Computed values

AgInTe$_{2}$O$_{8}$ (space group No. 12)
functional: r²SCAN50
theoretical minimum direct band gap: 5.560 eV

TaNb2MoP4 (space group P3m1)
functional: r²SCAN
basal-plane ρ$_{e}$-ph at 300 K: 29.64 micro-ohm cm
phonon-limited resistivity along the c axis at 300 K: 27.35 micro-ohm cm
electron-phonon mass enhancement parameter λ: 0.210
conduction-electron mean free path at 300 K: 10.20 nm

CaNi3B (space group P4mm), on the lattice of CaPt3B
functional: optPBE-vdW
remark: doubtful: a control may not isolate what it is meant to, or may not be quite as described
near-Fermi-level density of states (DOS, window half-width ≈ 0.2 eV): 0.633 states/eV per atom

Y2SiMoO8 (space group I-4), +1.2% biaxial strain in the (001) plane
functional: r²SCAN+D3(BJ)-ATM
remark: without LO-TO splitting
highest Γ-point phonon frequency: 889 cm⁻¹

Zr$_{6}$Al$_{2}$GaC$_{3}$ (space group No. 12), -3% equibiaxial strain in (001)
functional: HSE
cell volume per atom: 16 Å^3/atom

ordered Ga$_{0.4}$Al$_{0.6}$N (space group No. 160)
functional: GGA-PBEsol
wavenumber of the lowest-lying optical phonon at the Brillouin zone centre (negative if imaginary): 93.84 cm⁻¹
mean electronic dielectric constant ε$_{∞}$: 5.065
direction-averaged lattice contribution to the thermal conductivity at 300 K: 122.4 W/m·K
in-plane (⊥ c) lattice thermal conductivity at 300 K: 147.7 W/m·K
lattice thermal conductivity (κ$_{xx}$ + κ$_{yy}$ + κ$_{zz}$)/3 at 300 K with one isotope per element: 130.4 W/m·K
directionally averaged long-wavelength refractive index: 2.251

tetragonal SrRuO$_{3}$ (space group No. 140)
functional: GGA-PBEsol
net spin moment: 0.3 μB/atom
observed: SrRuO3 (orthorhombic perovskite, Pnma): saturation moment per atom = 0.28 μB

L10 CoPt (space group No. 123), ε_[110] = -2.4%, uniaxial
functional: MEAM (force field)
strain energy: 3.470 meV/atom
uniaxial normal stress (compression negative): -3.329 GPa

Cu3NbS3Se (space group R3m)
functional: revPBE0
theoretical band gap: 3.2 eV

La$_{2}$Si$_{3}$ (space group No. 44)
functional: r²SCAN-L
cell volume per atom: 25 Å^3/atom

SrO (space group No. 194)
functional: rigid-ion Morse (force field)
cell volume per atom: 17 Å^3/atom
observed: SrO (Fm-3m): volume = 17.18 Å³/atom (diffraction)

WC-type ZrSe (space group No. 187)
functional: GFN1-xTB (tight binding)
cell volume per atom: 22 Å^3/atom

CaRhZn2 (space group R3m), on the lattice of CaAgZn2
functional: WC
near-Fermi-level density of states (DOS, window half-width ≈ 0.2 eV): 0.538 states/eV per atom
average Fermi velocity: 4.775 10⁵ m/s

ordered Sc$_{0.5}$In$_{0.5}$N (space group No. 156)
functional: r²SCAN
cell volume per atom: 15 Å^3/atom

ZrTiAs (space group No. 139), external pressure of 5 GPa
functional: GGA-PBEsol
remark: without LO-TO splitting
highest Γ-point phonon frequency: 368 cm⁻¹

CaZrP$_{2}$O$_{8}$ (space group No. 164)
functional: SCAN
cell volume per atom: 13 Å^3/atom

SiCl$_{3}$ (space group No. 148), external pressure of 2 GPa
functional: r²SCAN+D3(BJ)
cell volume per atom: 25 Å^3/atom

CaPtNiSi$_{2}$ (space group No. 119)
functional: r²SCAN
remark: without LO-TO splitting
highest Γ-point phonon frequency: 390 cm⁻¹

Mg$_{2}$Hf$_{4}$CN (space group No. 164)
functional: HSE
near-Fermi-level density of states (DOS, window half-width ≈ 0.2 eV): 0.376 states/eV per atom

Zr$_{2}$TaC$_{2}$N (space group No. 139)
functional: HSE
near-Fermi-level density of states (DOS, window half-width ≈ 0.2 eV): 0.215 states/eV per atom

In$_{4}$Bi$_{3}$Se (space group No. 121)
functional: r²SCAN+SOC
cell volume per atom: 38 Å^3/atom

BaLa$_{2}$Ag$_{3}$ (space group No. 123)
functional: r²SCAN
ρλ along the c-axis: 20.53 10⁻¹⁶ Ω m²

Sc$_{2}$IrGa (space group No. 225)
functional: PET-OMAD-S (machine-learned potential)
remark: without LO-TO splitting
highest Γ-point phonon frequency: 246 cm⁻¹

Li$_{4}$SrAs$_{2}$ (space group No. 166)
functional: HSE
cell volume per atom: 19 Å^3/atom

In$_{3}$AlAs$_{2}$Bi$_{2}$ (space group No. 156)
functional: PET-OMat-S (machine-learned potential)
bulk modulus: 38 GPa

PtCoO$_{2}$ (space group No. 166), +3% equibiaxial strain in (10$\bar{1}$0)
functional: HISS
remark: without LO-TO splitting
highest Γ-point phonon frequency: 741 cm⁻¹
observed: unstrained PtCoO2 (delafossite, R-3m): highest zone-centre phonon = 728 cm⁻¹ (A1g, highest of Raman-active modes only, Raman scattering)

Al$_{2}$TeSe$_{4}$ (space group No. 87), ε_[110] = -2%, uniaxial
functional: mBJ
theoretical band gap: 1.9 eV

GeP (space group No. 164), fixed SiP cell
functional: optB86b-vdW
theoretical band gap: 0.0 eV
observed: unstrained GeP (C2/m): band gap = 0.9 eV

Bi$_{2}$AsS (space group No. 166)
functional: r²SCAN
cell volume per atom: 26 Å^3/atom

ZnB2GeO6 (space group R-3)
functional: GGA-PBEsol
Voigt–Reuss–Hill shear modulus: 84.40 GPa
Young's modulus (Voigt–Reuss–Hill average): 218.4 GPa
C11: 393.6 GPa
C12: 140.0 GPa
C13: 92.15 GPa

Ag$_{2}$In$_{2}$TeSe$_{3}$ (space group No. 5)
functional: HISS+SOC
reciprocal of the direction-averaged inverse hole effective mass: 0.242 m₀
ΔE$_{mix}$ vs. I$\bar{4}$2d AgInTe$_{2}$ and I$\bar{4}$2d AgInSe$_{2}$: 7.883 meV/atom

Bi$_{2}$O$_{2}$Te (space group No. 139), -1.6% equibiaxial strain in (001)
functional: TM
cell volume per atom: 20 Å^3/atom